Simulation summary

Within r²SCAN, orthorhombic AgCNS [Pnnm] (-1% uniaxial strain along [001]) is found to have an effective mass of electrons of 0.84 m_0. Sn₃Pb₃S₂Se₄ [P3̄m1] was studied in GGA-PBEsol, where its unit cell dimension a equals 4.202 angstrom, its lattice parameter c equals 20.63 angstrom, its mass density equals 7.147 g/cm3 and its mean nearest-neighbour (NN) spacing equals 2.958 angstrom. Within r²SCAN, CuMnO2 [P-1] is found to have an isotropic shear modulus μ (Hill approximation) of 43.92 GPa, an E_VRH of 118.5 GPa, a maximum site-projected spin moment of 3.700 μ_B, a ν_VRH of 0.349, an isotropic aggregate V_P of 5.900 km s⁻¹ and a transverse acoustic velocity v_T in polycrystalline form of 2.840 km s⁻¹. Measurements on it find an ordered moment of 3.03 μB (triclinic low-temperature crednerite (C-1 setting), for Mn, 4 K, neutron powder diffraction). Nb6AgAu3 [Amm2] was studied in DFT-LDA, where its electronic DOS in a window of about ±0.2 eV centered on the Fermi energy equals 0.736 states/eV per atom. NpOs2 [Fd-3m] was studied in DFT-LDA, where its magnetic moment per atom equals 0.00 μB/atom. In experiments on NpOs2 (Fd-3m), the net moment is 0.147 μB/atom (extrapolated to zero field, by magnetisation measurements, on a polycrystal). PbPdCl₆ [R3̄m] was studied in DFT-LDA (remark: doubtful: it relaxed to a cell whose proportions differ from the given one's by over 8%), where its cell volume per atom equals 22.1 Å³ per atom. Cu₆MnMo [P6̄m2] was studied in GGA-PBEsol (remark: not the ground state), where its cell volume per atom equals 12.3 Å³ per atom. Within r²SCAN, ordered La₂Ru₂Al₀.₅Ga₀.₅ [C2] (+2.4% biaxial strain parallel to (100)) is found to have an electronic DOS in a window of about ±0.2 eV centered on the Fermi energy of 0.421 states/eV per atom, a ΔE vs. the undeformed cell of 7.327 meV atom⁻¹ and a mean biaxial stress (tension positive) of 2.268 GPa. Within HSE, CsAuMnTe2 [Cmme] (spins up-up-down) is found to have a calculated E_gap of 2.01 eV. MoRu5Si4 [P4/mmm] was studied in r²SCAN, where its isotropic shear modulus μ (Hill approximation) equals 117.5 GPa, its E_VRH equals 309.9 GPa, its C11 equals 536.5 GPa, its C12 equals 148.1 GPa, its C13 equals 174.2 GPa and its C33 equals 491.5 GPa. CrTa₃Zr₂ [R3̄m] was studied in HSE, where its electronic DOS in a window of about ±0.2 eV centered on the Fermi energy equals 0.772 states/eV per atom. Ni₃CoSe₄ [P4̄3m] was studied in mBEEF (remark: doubtful: it includes the strain energy of another functional's geometry), where its heat of formation equals -0.21 eV atom⁻¹. In₃Ir₄Fe [P4/mmm] was studied in GGA-PBEsol, where its lowest zone-center optical phonon frequency (negative if imaginary) equals 74.74 cm-1. GaCu₂CoSc₄ [R3̄m] (-1.2% biaxial strain parallel to (101̄0)) was studied in HSE, where its cell volume per atom equals 16.9 Å³ per atom. ordered ZrW₀.₅Mo₀.₅ [P4mm] was studied in BEEF-vdW, where its heat of formation equals 0.04 eV atom⁻¹. Within PBEsol+SOC, fcc cobalt (-1% uniaxial strain parallel to [001]) is found to have an electronic DOS in a window of about ±0.2 eV centered on the Fermi energy of 1.156 states/eV per atom, a maximum site-projected spin moment of 1.630 μ_B and a highest atom-resolved orbital moment m_L in absolute value of 0.068 μ_B. As measured, Co (cubic close-packed (fcc), nanocrystalline, Fm-3m) has an ordered moment of 1.8 μB (film, 21.6 nm, for Co, 300 K, SQUID magnetometry). Ca2PdCuP2 [P-6m2] was studied in GGA-PBEsol, where its electronic DOS in a window of about ±0.2 eV centered on the Fermi energy equals 0.236 states/eV per atom. LuMn2Ge2 [I4/mmm] was studied in vdW-DF2 (remark: doubtful: it includes the strain energy of another functional's geometry), where its heat of formation equals -0.22 eV atom⁻¹. Within PET-MAD-S 1.6 (machine-learned potential), Ba₂GeF₈ [C2/m] (remark: without LO-TO splitting) is found to have a top zone-centre optical mode of 644 cm-1. MnNa₂TeO₆ [R3] (AFM stacking of FM (0001) layers) was studied in r²SCAN, where its maximum site-projected spin moment equals 2.829 μ_B and its energy referenced to the solution from a ferromagnetic initial guess equals -0.91 meV per Mn atom. CF₅NS₂ [P1̄] (at 4.5 gigapascals) was studied in HSE06+D3, where its calculated E_gap equals 4.48 eV. Within DFT-LDA, ordered Cs₀.₅Rb₀.₅CdSb₀.₅As₀.₅ [P1] is found to have an electronic DOS in a window of about ±0.4 eV centered on the Fermi energy of 0.105 states/eV per atom. Within TASK, TiLi₂Br₆ [P3̄1m] (with the lattice vectors of Li₂HfBr₆) is found to have a direction-averaged hole mass m_h (harmonic mean) of 1.297 m_0. LiCu₂Au [I4̄m2] (+2.4% biaxial strain parallel to (110)) was studied in LAK, where its electronic DOS in a window of about ±0.2 eV centered on the Fermi energy equals 0.251 states/eV per atom and its mean magnitude of the group velocity on the Fermi surface equals 10.38 10⁵ m/s. AlGaO3 [C2/c] (+1.6% biaxial strain in the (001) plane) was studied in GGA-PBEsol, where its direction-averaged hole mass m_h (harmonic mean) equals 2.068 m_0, its ΔE vs. the undeformed cell equals 4.642 meV atom⁻¹ and its mean biaxial stress (tension positive) equals 4.903 GPa. TaNiSr₂O₆ [Fm3̄m] was studied in PBEsol+SOC, where its electronic DOS in a window of about ±0.2 eV centered on the Fermi energy equals 0.151 states/eV per atom, its maximum site-projected spin moment equals 0.813 μ_B and its highest atom-resolved orbital moment m_L in absolute value equals 0.076 μ_B. Within TM, NbNiGe [Pnma] (+2% biaxial strain in the (001) plane) is found to have an electronic DOS in a window of about ±0.4 eV centered on the Fermi energy of 0.619 states/eV per atom. RhSiS [P21/c] was studied in PET-MAD-S 1.6 (machine-learned potential), where its heat of formation equals -0.63 eV atom⁻¹. ordered BeZnS₀.₅Te₁.₅ [Pmm2] (at 0.5 gigapascals) was studied in r²SCAN, where its direction-averaged hole mass m_h (harmonic mean) equals 0.317 m_0 and its median of the energy distribution of optical transitions equals 5.544 eV. Within HSE06+D3(BJ), TiZr₂S₂Se₄ [P3m1] (-2% biaxial strain parallel to (0001)) (remark: doubtful) is found to have a calculated E_gap of 0.24 eV. Within r2SCAN+D3(BJ)-ATM, Ru₂TaZr [P4/mmm] is found to have a cell volume per atom of 16.4 Å³ per atom. RuBaAs [P4/nmm] was studied in HSE06+D3(BJ), where its electronic DOS in a window of about ±0.2 eV centered on the Fermi energy equals 0.585 states/eV per atom, its isotropic shear modulus μ (Hill approximation) equals 23.15 GPa, its E_VRH equals 57.25 GPa, its C11 equals 134.3 GPa, its C12 equals 32.55 GPa and its C13 equals 15.99 GPa.